Simulation summary

Within LDA, gamma-silicon nitride in Fd3̄m, no. 227 is found to have a shear modulus (VRH average) of 263.9 GPa, a VRH Young's modulus of 614.6 GPa and an energy relative to the P63/m phase of 26.49 meV atom⁻¹. Measurements on Si3N4 (Fd-3m) find a shear modulus of 148 GPa (γ, spinel, nanoindentation) and a Young's modulus of 583.8 GPa (cubic spinel (gamma), ceramic, Brillouin scattering). Within PBE+D3(BJ), 3R-MoS2 in R3m is found to have a shear modulus (VRH average) of 46.25 GPa, a VRH Young's modulus of 111.4 GPa, a stiffness matrix element C11 of 234.1 GPa, a stiffness matrix element C12 of 57.22 GPa and a stiffness matrix element C13 of 15.51 GPa. As measured, MoS2 (phase not stated) has a Young's modulus of 270 GPa (ultrathin 2D layer). orthorhombic SrAl₃Ga in Cmmm, no. 65 was studied in PET-OMat-S (machine-learned potential), where its shear modulus (VRH average) equals 24.39 GPa, its VRH Young's modulus equals 63.43 GPa, its frequency of the highest optical mode at Γ in the computed cell equals 356.2 cm^-1 and its relative energy vs. I4̄m2 ordering equals -27.18 meV atom⁻¹. trigonal PtCu₂Al₆ in P3̄m1, no. 164 was studied in PET-OMat-S (machine-learned potential), where its shear modulus (VRH average) equals 39.86 GPa, its VRH Young's modulus equals 105.8 GPa, its stiffness matrix element C11 equals 154.7 GPa, its stiffness matrix element C12 equals 74.10 GPa, its stiffness matrix element C13 equals 71.89 GPa and its stiffness matrix element C33 equals 173.0 GPa. orthorhombic CoAg in Fdd2, no. 43 was studied in EAM (force field), where its shear modulus (VRH average) equals 42.62 GPa, its VRH Young's modulus equals 116.2 GPa, its frequency of the highest optical mode at Γ in the computed cell equals 240.2 cm^-1, its relative energy vs. P6̄m2 ordering equals -16.75 meV atom⁻¹, its Poisson's ratio (Hill) equals 0.363 and its aggregate compressional wave velocity VP equals 4.526 km/s. monoclinic Zr₄Nb₃N₇ in C2/m, no. 12 was studied in PET-MAD-S 1.6 (machine-learned potential), where its shear modulus (VRH average) equals 112.7 GPa, its VRH Young's modulus equals 290.4 GPa, its Poisson's ratio (Hill) equals 0.288, its aggregate compressional wave velocity VP equals 7.079 km/s, its polycrystalline shear wave velocity equals 3.863 km/s and its elastic-constant Debye temperature TD equals 565.9 K. perovskite barium stannate (started as Pm-3m) was studied in PBE (remark: doubtful), where its shear modulus (VRH average) equals 86.28 GPa, its VRH Young's modulus equals 208.5 GPa, its stiffness matrix element C11 equals 226.0 GPa, its stiffness matrix element C12 equals 65.69 GPa, its stiffness matrix element C44 equals 90.63 GPa and its Poisson's ratio (Hill) equals 0.208. In the lab, it shows a shear modulus of 99.9 GPa (cubic, ceramic, 298 K, about 95% dense), a Young's modulus of 244 GPa (powder, ultrasonic pulse-echo) and a Poisson's ratio of 0.22 (cubic, ceramic). Within MACE-MPA-0 (machine-learned potential), trigonal ScInGa₂O₆ in P3̄m1, no. 164 is found to have a shear modulus (VRH average) of 74.49 GPa, a VRH Young's modulus of 194.4 GPa, a stiffness matrix element C11 of 256.6 GPa, a stiffness matrix element C12 of 132.7 GPa, a stiffness matrix element C13 of 120.1 GPa and a stiffness matrix element C33 of 239.1 GPa. Within PET-OMat-S (machine-learned potential), rhombohedral Co₂Pd₂Fe in R3m, no. 160 is found to have a shear modulus (VRH average) of 27.34 GPa, a VRH Young's modulus of 77.95 GPa, a stiffness matrix element C11 of 272.8 GPa, a stiffness matrix element C12 of 125.5 GPa, a stiffness matrix element C13 of 119.7 GPa and a stiffness matrix element C33 of 296.8 GPa. trigonal SnPtS₄ in P3m1, no. 156 was studied in MACE-MPA-0+D3(BJ) (machine-learned potential), where its shear modulus (VRH average) equals 22.75 GPa, its VRH Young's modulus equals 59.87 GPa, its stiffness matrix element C11 equals 153.1 GPa, its stiffness matrix element C12 equals 56.46 GPa, its stiffness matrix element C13 equals 20.90 GPa and its stiffness matrix element C33 equals 57.14 GPa. L12 MnNi3 in Pm-3m was studied in SevenNet-0 (machine-learned potential), where its shear modulus (VRH average) equals 59.24 GPa, its VRH Young's modulus equals 160.2 GPa, its stiffness matrix element C11 equals 240.2 GPa, its stiffness matrix element C12 equals 151.3 GPa and its stiffness matrix element C44 equals 71.80 GPa. hexagonal Cd₃B₂Pb₃C₂ in P6̄m2, no. 187 was studied in PET-OMAD-S (machine-learned potential), where its shear modulus (VRH average) equals 23.33 GPa, its VRH Young's modulus equals 63.08 GPa, its stiffness matrix element C11 equals 103.6 GPa, its stiffness matrix element C12 equals 59.18 GPa, its stiffness matrix element C13 equals 52.01 GPa and its stiffness matrix element C33 equals 105.9 GPa. ScN in P63/mmc was studied in PBE (remark: doubtful), where its shear modulus (VRH average) equals 120.5 GPa, its VRH Young's modulus equals 297.1 GPa, its Poisson's ratio (Hill) equals 0.233, its aggregate compressional wave velocity VP equals 9.173 km/s, its polycrystalline shear wave velocity equals 5.415 km/s and its elastic-constant Debye temperature TD equals 782.2 K. Measurements on ScN (Fm-3m) find a Debye temperature of 721 K. Within MACE-MPA-0 (machine-learned potential), monoclinic HfZrN₂O in Cm, no. 8 is found to have a shear modulus (VRH average) of 77.74 GPa, a VRH Young's modulus of 206.2 GPa, a Poisson's ratio (Hill) of 0.326, an aggregate compressional wave velocity VP of 5.953 km/s, a polycrystalline shear wave velocity of 3.026 km/s and an elastic-constant Debye temperature TD of 437.7 K. Within LDA, Cu2O in Pn-3m is found to have a shear modulus (VRH average) of 3.83 GPa, a VRH Young's modulus of 11.40 GPa, a stiffness matrix element C11 of 150.6 GPa, a stiffness matrix element C12 of 135.4 GPa and a stiffness matrix element C44 of 2.33 GPa. Experimentally, it has a shear modulus of 10.35 GPa (Cu2O type, Hill average from single-crystal elastic constants, ultrasonic pulse), a Young's modulus of 30.1 GPa, a C11 of 116.5 GPa (pulse-echo), a C12 of 100.3 GPa (pulse-echo) and a C44 of 12.14 GPa (293 K, ultrasonic pulse echo). trigonal TlAlPAs in P3m1, no. 156 was studied in r2SCAN, where its shear modulus (VRH average) equals 33.19 GPa, its VRH Young's modulus equals 84.97 GPa, its stiffness matrix element C11 equals 111.7 GPa, its stiffness matrix element C12 equals 44.78 GPa, its stiffness matrix element C13 equals 32.60 GPa and its stiffness matrix element C33 equals 136.4 GPa. Within r2SCAN, tetragonal magnesium oxide in P4₂/mnm, no. 136 is found to have a shear modulus (VRH average) of 40.68 GPa, a VRH Young's modulus of 109.4 GPa, a stiffness matrix element C11 of 131.7 GPa, a stiffness matrix element C12 of 100.3 GPa and a stiffness matrix element C13 of 99.08 GPa. In the lab, MgO (Fm-3m) shows a Young's modulus of 294.7 GPa (ceramic, 298 K, sample density 3.506 g/cm3). In the lab, MgO (rock salt, Fm-3m) shows a shear modulus of 130 GPa (293 K). DyScTe2 in R-3m was studied in SevenNet-0 (machine-learned potential), where its shear modulus (VRH average) equals 21.22 GPa, its VRH Young's modulus equals 56.91 GPa, its stiffness matrix element C11 equals 94.39 GPa, its stiffness matrix element C12 equals 35.37 GPa, its stiffness matrix element C13 equals 53.62 GPa and its stiffness matrix element C33 equals 64.68 GPa. Within PET-OMAD-S (machine-learned potential), cubic Mg₂AgZn in Fm3̄m, no. 225 is found to have a shear modulus (VRH average) of 24.50 GPa, a VRH Young's modulus of 64.88 GPa, a stiffness matrix element C11 of 71.45 GPa, a stiffness matrix element C12 of 56.56 GPa, a stiffness matrix element C44 of 51.23 GPa and a Poisson's ratio (Hill) of 0.324. Within MACE-MPA-0 (machine-learned potential), HfTa3Si3Ge in Pm is found to have a shear modulus (VRH average) of 87.21 GPa, a VRH Young's modulus of 224.9 GPa, a Poisson's ratio (Hill) of 0.289, an aggregate compressional wave velocity VP of 5.068 km/s, a polycrystalline shear wave velocity of 2.759 km/s and an elastic-constant Debye temperature TD of 364.3 K. Within SevenNet-0 (machine-learned potential), Sr2ZrRuO6 in P4/mmm is found to have a shear modulus (VRH average) of 67.81 GPa, a VRH Young's modulus of 176.8 GPa, a stiffness matrix element C11 of 273.2 GPa, a stiffness matrix element C12 of 88.80 GPa, a stiffness matrix element C13 of 90.65 GPa and a stiffness matrix element C33 of 267.1 GPa. Within PBEsol, gallium antimonide is found to have a shear modulus (VRH average) of 30.90 GPa, a VRH Young's modulus of 77.34 GPa, a stiffness matrix element C11 of 81.16 GPa, a stiffness matrix element C12 of 37.21 GPa, a stiffness matrix element C44 of 38.84 GPa and a Poisson's ratio (Hill) of 0.251. Experimentally, GaSb (F-43m) has a shear modulus of 34.2 GPa (isotropic average of measured elastic constants), a Young's modulus of 76 GPa (sphalerite), a C11 of 89.7 GPa (single crystal, 298 K, adiabatic), a C12 of 41.43 GPa (zinc blende), a C44 of 43.16 GPa (single crystal, 298 K) and a Poisson's ratio of 0.3 (sphalerite). Within SevenNet-l3i5 (machine-learned potential), rhombohedral Li₂NbPO₆ in R3, no. 146 is found to have a shear modulus (VRH average) of 37.99 GPa, a VRH Young's modulus of 99.04 GPa, a stiffness matrix element C11 of 229.8 GPa, a stiffness matrix element C12 of 110.2 GPa, a stiffness matrix element C13 of 13.36 GPa and a stiffness matrix element C33 of 112.5 GPa. zinc-blende InP in F-43m was studied in PBE, where its shear modulus (VRH average) equals 31.32 GPa, its VRH Young's modulus equals 79.94 GPa, its stiffness matrix element C11 equals 86.87 GPa, its stiffness matrix element C12 equals 45.80 GPa and its stiffness matrix element C44 equals 41.57 GPa. Experimentally, InP (F-43m) has a shear modulus of 33 GPa, a Young's modulus of 86 GPa, a C11 of 101.1 GPa (298 K), a C12 of 57.6 GPa (single crystal, 298 K) and a C44 of 45.5 GPa.